Simulation summary

Q: What does DFT-PBEsol give for a neutral O interstitial in Y6IrO12 in R-3 (38-atom cell)?
A: The theoretical widest gap near the Fermi level is 2.508 eV and the theoretical gap between filled and empty levels is 0.310 eV.

Task: estimate the DFT-r2SCAN result for a neutral yttrium self-interstitial in RbYIn2I6 in No. 146 (cell size N_atoms = 30).
Answer: theoretical widest gap near the Fermi level 1.108 eV and theoretical gap between filled and empty levels 0.596 eV

Task: estimate the DFT-HSE06 result for neutral fluorine in an interstitial position in Si9C in No. 82 (cell size N_atoms = 30).
Answer: theoretical widest gap near the Fermi level 1.310 eV and theoretical gap between filled and empty levels 0.000 eV

Task: estimate the DFT-HSE06 result for phosphorus incorporated on the sulfur sublattice in CsLaS2 in No. 166 (on 1 of 14 sublattice sites).
Answer: theoretical widest gap near the Fermi level 1.309 eV, theoretical gap between filled and empty levels 1.168 eV, net spin moment of the cell 1 μB and largest spin moment on one atom 0.318 μB

Task: estimate the RS-DDH result for Tl2AlF5 in Cmcm.
Answer: theoretical widest gap near the Fermi level 6.660 eV and theoretical gap between filled and empty levels 6.660 eV

Task: estimate the r2SCAN50 result for HgTe in F-43m.
Answer: theoretical widest gap near the Fermi level 1.193 eV and theoretical gap between filled and empty levels 1.193 eV
Experiment gives HgTe (F-43m) a band gap of 0 eV (a semimetal, at an unstated temperature).

Q: What does MN15 give for iron incorporated on the copper sublattice in GeCu2O4 in No. 15 (on 1 of 8 sublattice sites) (remark: doubtful)?
A: The theoretical widest gap near the Fermi level is 3.131 eV.

Q: What does DFT-HSE06 give for a neutral oxygen vacancy (site 1 of 2) in NaScPb2O6 in No. 146 (cell size N_atoms = 30)?
A: The theoretical widest gap near the Fermi level is 1.149 eV and the theoretical gap between filled and empty levels is 1.149 eV.

Q: What does MGGAC give for ordered Ga0.25Al0.75As in No. 160?
A: The theoretical widest gap near the Fermi level is 2.094 eV and the theoretical gap between filled and empty levels is 2.094 eV.
When Ga0.25Al0.75As (alloy, F-43m) is measured, the band gap is 2.0 eV (300 K, indirect, Schottky barrier photoresponse).

Q: What does MN12-SX give for ZnGa2SiAs4 in No. 121?
A: The theoretical widest gap near the Fermi level is 1.612 eV and the theoretical gap between filled and empty levels is 1.612 eV.

Q: What does DSH give for N substituting for O (site 3 of 3) in Rb2LiAsO4 in Cmc21 (1 in 24)?
A: The theoretical widest gap near the Fermi level is 5.779 eV, the theoretical gap between filled and empty levels is 5.779 eV, the net spin moment of the cell is 1 μB and the largest spin moment on one atom is 0.605 μB.

Task: estimate the r2SCAN+SOC result for a 2D sheet of WMoS3Se.
Answer: theoretical widest gap near the Fermi level 1.701 eV and theoretical gap between filled and empty levels 1.701 eV

Task: estimate the DSH result for monoclinic aluminium niobate.
Answer: theoretical widest gap near the Fermi level 6.651 eV and theoretical gap between filled and empty levels 6.651 eV

Q: What does DFT (LDA) give for mercury incorporated on the indium sublattice in indium gallium zinc oxide in No. 160 (on 1 of 4 sublattice sites)?
A: The theoretical widest gap near the Fermi level is 0.606 eV and the theoretical gap between filled and empty levels is 0.000 eV.
In the lab, undoped InGaZnO4 (R-3m) shows a band gap of 3.5 eV (single crystal).

Q: What does DFT-HSE06 give for B8 magnesium telluride?
A: The theoretical widest gap near the Fermi level is 1.500 eV and the theoretical gap between filled and empty levels is 1.500 eV.
As measured, MgTe (phase not stated) has a band gap of 3.5 eV (approximate value).

Task: estimate the DFT-HSE06 result for Sr substituting for Ca (14-fold site) in Ca9Sn3O2 in P-3m1 (1 in 18).
Answer: theoretical widest gap near the Fermi level 0.502 eV and theoretical gap between filled and empty levels 0.502 eV

Task: estimate the DFT-HSE06 result for lutetium incorporated on the barium sublattice in NiAs-type barium monoxide (dopant: Lu, 4.17%) (remark: doubtful: the k-mesh, or the interpolation on it, may be too coarse).
Answer: theoretical widest gap near the Fermi level 3.425 eV, net spin moment of the cell 1 μB and largest spin moment on one atom 0.011 μB
Experimentally, undoped BaO (rocksalt, Fm-3m) has a band gap of 4.0 eV.

Q: What does DFT-HSE06 give for a neutral sodium vacancy in KNaTa2O6 in No. 38 (cell size N_atoms = 40)?
A: The theoretical widest gap near the Fermi level is 3.618 eV and the theoretical gap between filled and empty levels is 0.000 eV.

Task: estimate the DFT-r2SCAN result for tungsten incorporated on the vanadium sublattice (7-fold site) in nickel(II) metavanadate in No. 38 (on 1 of 8 sublattice sites) (remark: doubtful: the moment doesn't fit the electron count, so bands are partly filled on this k-mesh).
Answer: theoretical widest gap near the Fermi level 1.107 eV and theoretical gap between filled and empty levels 0.000 eV

Task: estimate the evGW0@r2SCAN result for aluminium nitride.
Answer: theoretical widest gap near the Fermi level 6.290 eV and theoretical gap between filled and empty levels 6.290 eV
Measurements on AlN (P63mc) find a band gap of 6.2 eV (2H, direct).

Task: estimate the DFT-HSE06 result for calcium incorporated on the indium sublattice in TlSe-type In0.5Ga0.5Te in No. 140 (on 1 of 8 sublattice sites).
Answer: theoretical widest gap near the Fermi level 0.478 eV and theoretical gap between filled and empty levels 0.000 eV

Q: What does DFT (LDA) give for a neutral molybdenum antisite on the tellurium site (site 1 of 3) in Mo4SSe4Te3 in No. 8 (cell size N_atoms = 24) (remark: doubtful: the moment doesn't fit the electron count, so bands are partly filled on this k-mesh)?
A: The theoretical widest gap near the Fermi level is 0.302 eV and the theoretical gap between filled and empty levels is 0.000 eV.

Task: estimate the DFT-PBEsol result for a neutral iodine vacancy (site 1 of 2) in CsAuI4O12 in No. 5 (cell size N_atoms = 36).
Answer: theoretical widest gap near the Fermi level 1.258 eV and theoretical gap between filled and empty levels 1.258 eV
In the lab, undoped CsAuI4O12 (C2) shows a band gap of 2.6 eV.

Q: What does DSH give for Te substituting for S in AgCNS in C2/c (1 in 8)?
A: The theoretical widest gap near the Fermi level is 4.211 eV and the theoretical gap between filled and empty levels is 4.211 eV.
In experiments on AgCNS (C2/c), the band gap is 3.4 eV (powder, nanostructure, diffuse reflectance).

Task: estimate the DFT-HSE06 result for a neutral sodium vacancy (site 1 of 2) in sodium orthothioborate in No. 15 (cell size N_atoms = 28).
Answer: theoretical widest gap near the Fermi level 3.005 eV, theoretical gap between filled and empty levels 0.000 eV, net spin moment of the cell 1 μB and largest spin moment on one atom 0.090 μB

Task: estimate the DFT-HSE06 result for chalcopyrite CuInSe2 in I-42d.
Answer: theoretical widest gap near the Fermi level 0.769 eV and theoretical gap between filled and empty levels 0.769 eV
Experiment gives CuInSe2 (I-42d) a band gap of 1.02 eV (chalcopyrite).

Q: What does DFT-PBEsol give for titanium incorporated on the gallium sublattice (site 1 of 2) in SrGa4O7 in No. 15 (on 1 of 8 sublattice sites) (remark: doubtful: the moment doesn't fit the electron count, so bands are partly filled on this k-mesh)?
A: The theoretical widest gap near the Fermi level is 3.041 eV and the theoretical gap between filled and empty levels is 0.000 eV.

Q: What does M08-SO give for Na2CdSTe in No. 156?
A: The theoretical widest gap near the Fermi level is 3.730 eV and the theoretical gap between filled and empty levels is 3.730 eV.

Task: estimate the DD-r2SCANH result for anticotunnite lithia.
Answer: theoretical widest gap near the Fermi level 9.675 eV and theoretical gap between filled and empty levels 9.675 eV
In experiments on Li2O (Fm-3m), the band gap is 8.0 eV (single crystal).

Q: What does DFT-HSE06 give for S substituting for O in KTaO3 in Pm-3m (2.38% S)?
A: The theoretical widest gap near the Fermi level is 2.828 eV and the theoretical gap between filled and empty levels is 2.828 eV.
In the lab, undoped KTaO3 (perovskite, Pm-3m) shows a band gap of 3.6 eV.

Task: estimate the DD-RSH-CAM result for iron incorporated on the niobium sublattice in B-niobia (on 1 of 8 sublattice sites).
Answer: theoretical widest gap near the Fermi level 1.820 eV, theoretical gap between filled and empty levels 1.820 eV, net spin moment of the cell 3 μB and largest spin moment on one atom 3.878 μB
Measurements on undoped Nb2O5 (U3O8 type) find a band gap of 3.3 eV.

Task: estimate the DFT-r2SCAN result for a neutral Mg vacancy in RbNaMg2Bi2 in P4mm (24-atom cell) (remark: doubtful: the moment doesn't fit the electron count, so bands are partly filled on this k-mesh).
Answer: theoretical widest gap near the Fermi level 0.347 eV and theoretical gap between filled and empty levels 0.000 eV